Simulation summary

[r2SCAN] VBO4 in I-4: atomic volume = 14 Å³ per atom
[optB88-vdW] Hf2Se3S3 in Pm: atomic volume = 23 Å³ per atom
[r2SCAN] NaPtGe in Pnma: atomic volume = 18 Å³ per atom
[r2SCAN+U] Cu8Al15SiO32 in C2/m: atomic volume = 9 Å³ per atom
[r2SCAN+rVV10] In2Te2S in Imm2: atomic volume = 33 Å³ per atom
[r2SCAN+rVV10] Cr3Si-type Nb3Pt, spin-restricted: atomic volume = 17 Å³ per atom [experiment: Nb3Pt (Pm-3n): volume 17.16 Å³/atom (diffraction)]
[r2SCAN] CsErFeSe3 in Cmcm: atomic volume = 30 Å³ per atom
[r2SCAN] Hf13Ti26C26O in R-3, no spin: atomic volume = 13 Å³ per atom
[r2SCAN] LaMn4Si2 in Cmmm: atomic volume = 18 Å³ per atom
[r2SCAN] MgTi3C in Pm-3m, no spin: atomic volume = 15 Å³ per atom
[r2SCAN] TlZnF3 in P63/mmc: atomic volume = 15 Å³ per atom
[r2SCAN] fluorite CaF2, spin-restricted: atomic volume = 13 Å³ per atom [experiment: CaF2 (Fm-3m): volume 13.59 Å³/atom (diffraction)]